compound  space group  system  method  remark  result  experimental value
TiSeTe  -  2D sheet  r²SCAN  -  mean distance to the nearest neighbour 2.624 Å; height between the outermost atoms 3.205 Å; lattice constant a 3.680 Å; mean distance from the Ti site to its 6 nearest neighbours 2.667 Å  -
TaSe2  -  2D sheet  PET-OMAD-S (machine-learned potential)  without LO-TO splitting  highest zone-center phonon 268 cm-1  -
MnCoB2  Pmn2_1  under uniaxial strain of +1.6% in the [100] direction  MS2  -  magnetic moment 0.49 μB/atom  unstrained Co0.5Mn0.5B (alloy, Pnma): saturation moment per atom 0.4245 μB (VSM)
Sn3GeSi2N8  Pm  +2% equibiaxial strain in (001)  GGA-PBEsol  -  calculated band gap 1.20 eV  -
HfZrSiTa  Pm  -  rVV10  -  density of states within about 0.2 eV of the Fermi level 0.911 states/eV per atom  -
InGaAlAs3  Imm2  -  HSE06@PBE  -  calculated band gap 1.21 eV  -
hexagonal WO3  P6/mmm  -  HSE06@PBE  -  calculated smallest direct gap 2.966 eV  WO3 (P21/c): smallest direct gap 3.5 eV (direct optical gap, photoelectrochemical)
HfNbN2  P-6m2  at 15 gigapascals  r²SCAN  -  density of states within about 0.2 eV of the Fermi level 0.317 states/eV per atom; mean Fermi velocity 4.916 10⁵ m/s  -
Ni2GeSi  Pmc2_1  -  GGA-PBE  -  volume 13.0 Å³/atom  -
HgSiNP  P3m1  under uniaxial strain of +1.5% in the [11-20] direction  PET-OMat-S (machine-learned potential)  without LO-TO splitting  highest zone-center phonon 923 cm-1  -
SnGe3Si8  P3m1  -1.2% biaxial strain in the (0001) plane  GGA-PBEsol  -  strain normal to the (0001) plane 0.512 %  -
Ti2NbVSi8  Pmm2  -  DFT-LDA  -  density of states within about 0.4 eV of the Fermi level 0.452 states/eV per atom  -
Nb3AsP2  Cm  -  GGA-PBE  doubtful: it includes the strain energy of another functional's geometry  formation energy -0.91 eV/atom  -
Cd2SeTe  R3m  -  Stillinger-Weber (force field)  -  volume 30.7 Å³/atom  -
Cd5SeTe4  I-4  +4.5% uniaxial strain along [110]  HSE06@PBE  -  calculated smallest direct gap 1.287 eV  unstrained Cd5SeTe4 (alloy, F-43m): band gap 1.43 eV (photoluminescence)
NbZr2O6  P-3m1  +3.6% equibiaxial strain in (0001), other strain components zero  LAK  -  calculated band gap 0.00 eV  -